Computed values

With PET-OMAD-S (machine-learned potential), we obtain for w-BN [P63mc] (-3% uniaxial strain along [11-20], other dimensions held) an energy relative to the unstrained structure of 15.30 meV atom⁻¹ and an axial stress under uniaxial loading (tensile positive) of -28.59 GPa. Calculations on Ni$_2$Ge [P6$_3$/mmc, #194] with DFT-PBE yield a V/N of 11.9 Å³/atom. Calculations on PbCaTi2O6 [Pmm2] with DFT-r2SCAN yield a computed E$_{gap}$ of 2.82 eV. With DFT-PBEsol, we obtain for stannite Cu2HgSiTe4 [I-42m] an a of 6.101 Å, a unit cell dimension c of 11.77 Å, a crystallographic density D$_x$ of 6.568 g cm⁻³, a mean distance to the closest neighbouring atom of 2.580 Å, a shortest Hg–neighbor distance in the first coordination shell of 2.826 Å and a d$_{max}$ from Hg to its first coordination shell of 2.826 Å. Experimentally, it has a = 6.092, c = 11.831 Å (stannite, 300 K) and a density of 6.551 g/cm³ (stannite, 300 K, X-ray). With DFT-PBEsol, we obtain for Zn$_2$CdMgS$_4$ [Amm2, #38] a V/N of 21.4 Å³/atom. With DFT-PBEsol, we obtain for CdPbSTe [P4/mmm, #123] (at a pressure of 2 GPa) an electronic DOS in a window of about ±0.2 eV centered on the Fermi energy of 0.144 states/eV per atom. With DFT-PBEsol, we obtain for Sn$_3$Si$_5$ [Pm, #6] a computed E$_g$^dir of 0.252 eV. With HSE06@PBE, we obtain for Zn$_2$Cd$_3$MgS$_6$ [P3m1, #156] (+0.75% uniaxial deformation along [1-100]) a computed E$_{gap}$ of 2.25 eV. Calculations on TaSe2 [P63/mmc] with PBE+D3(BJ) yield a lowest zone-centre optic mode frequency (negative when imaginary) of 18.68 1/cm. Calculations on NbTi$_2$HfN$_4$ [P2/m, #10] with rev-vdW-DF2 yield an electronic DOS in a window of about ±0.2 eV centered on the Fermi energy of 0.428 states/eV per atom. Calculations on TiSiO$_4$ [F-43m, #216] with DFT-PBE yield an E$_f$ of -2.90 eV/atom. With SevenNet-0 (machine-learned potential), we obtain for ZrBaO$_3$ [I4/mcm, #140] a V/N of 15.4 Å³/atom. When ZrBaO3 (Pm-3m) is measured, the volume is 14.73 Å³/atom (diffraction). With DFT-PBEsol, we obtain for TaAlO$_4$ [P-4m2, #115] an E$_f$ of -2.84 eV/atom. With WC, we obtain for Nb$_3$TaAs$_2$Sb$_2$ [Cm, #8] an electronic DOS in a window of about ±0.2 eV centered on the Fermi energy of 0.233 states/eV per atom. Calculations on V$_2$S$_2$SeTe [P3m1, #156] with PET-OMat-S (machine-learned potential) (remark: doubtful: it includes the strain energy of another functional's geometry) yield an E$_f$ of -0.66 eV/atom. Calculations on cubic perovskite SnSrO$_3$ with WC yield an electron band mass of 0.16 m_e. Calculations on NiPtCo$_2$ [Cmmm, #65] (-2.25% uniaxial deformation along [001]) with DFT-PBEsol yield an a of 5.051 Å, a b-axis lattice constant of 7.306 Å, a unit cell dimension c of 2.523 Å, a crystallographic density D$_x$ of 13.26 g cm⁻³, a mean distance to the closest neighbouring atom of 2.523 Å and a shortest Ni–neighbor distance in the first coordination shell of 2.523 Å. Calculations on HfSSe [P3m1, #156] (-1.5% uniaxial deformation along [1-100]) with HSE06@PBE yield a computed E$_{gap}$ of 1.15 eV. With SevenNet-0 (machine-learned potential), we obtain for Ag$_3$Ni [Pm-3m, #221] an arithmetic mean of the Voigt and Reuss shear moduli of 22.53 GPa, an aggregate Young's modulus Y (VRH) of 62.40 GPa, a c$_{11}$ of 109.5 GPa, a c$_{12}$ of 80.61 GPa, a c$_{44}$ of 30.33 GPa and a ν (Hill average) of 0.385. With DFT-PBEsol, we obtain for fluorite-type CoSi$_2$ [Fm-3m, #225] a V/N of 12.6 Å³/atom. When it is measured, the volume is 12.87 Å³/atom (diffraction). With DFT-r2SCAN, we obtain for CuAl3 [P4/mmm] a lowest zone-centre optic mode frequency (negative when imaginary) of 117.7 1/cm. Calculations on Sc2GaAlO6 [P-6m2] (-3.6% biaxial strain in the (0001) plane) with SevenNet-l3i5 (machine-learned potential) yield a V/N of 10.5 Å³/atom. Calculations on PbMg [Pmma, #51] (+2% uniaxial deformation along [010]) with EAM (force field) (remark: doubtful: it relaxed to a cell whose proportions differ from the given one's by over 8%) yield a V/N of 25.8 Å³/atom. With DFT (LDA), we obtain for TaHfSi$_4$ [Pmma, #51] a V/N of 15.1 Å³/atom.